1. cubic Sr4Zr3PbO12 (Im-3m): r²SCANh theoretical direct band gap 4.269 eV
2. BiTeF (P63mc), +2% biaxial strain in the (0001) plane, other dimensions held: r²SCAN theoretical direct band gap 1.606 eV
3. In3GaSe2S2 (R3m), at 3 GPa: r²SCAN+D3(BJ) theoretical direct band gap 1.166 eV
4. alpha-quartz silica (P3_221), biaxial ε∥ = +2%, (0001) plane: HSE theoretical direct band gap 8.005 eV [measured: unstrained SiO2 (P42/mnm): optical gap 8.75 eV (single crystal, 290 K, optical absorption threshold)]
5. orthorhombic magnesium indium oxide (Cmcm): r²SCAN0 theoretical direct band gap 4.448 eV
6. tetragonal ordered Sc0.75Al0.25N (I4/mmm), biaxial ε∥ = -1%, (001) plane: HSE theoretical direct band gap 1.400 eV, E_strain 3.172 meV/atom, mean in-plane stress (negative in compression) -4.662 GPa
7. tetragonal BeAg2TiSe4 (I-4), at a pressure of 3 GPa: r²SCAN theoretical direct band gap 1.619 eV
8. cubic carbon (Fd-3m), [111] axis strained uniaxially by -2.4%: HSE12s theoretical direct band gap 7.004 eV [measured: unstrained C (Fd-3m): smallest direct gap 7.3 eV (ultraviolet reflectance with Kramers-Kronig analysis)]
9. trigonal ZrTi2Ni3Si3 (P3m1), +3% (0001) biaxial strain, out-of-plane dimension fixed: HSE theoretical direct band gap 1.432 eV
10. monoclinic BeCdSe2 (Cm), biaxial ε∥ = -0.75%, (010) plane: PBE0 theoretical direct band gap 3.233 eV
11. trigonal CaBe5As4 (P-3m1): HSE theoretical direct band gap 1.999 eV, harmonic average of the effective mass of holes over crystal directions 0.305 mₑ
12. monoclinic CdBiS2I (C2/m), lattice parameters set to MgBiS2I values: DD-r²SCANH theoretical direct band gap 2.694 eV
13. rhombohedral Ti2Pt2GeSi (R3m), biaxial ε∥ = -2%, (0001) plane: optB88-vdW theoretical direct band gap 1.262 eV
14. monoclinic In4TeSe2S (Cm), -4.5% (100) biaxial strain, out-of-plane dimension fixed: vdW-DF3-opt1 theoretical direct band gap 0.766 eV
15. monoclinic BeIn2SnAs2P2 (C2), at a pressure of 2 GPa: v2-sregTM theoretical direct band gap 0.937 eV
16. rhombohedral Cd3HgS2Se2 (R3m): HSE theoretical direct band gap 1.127 eV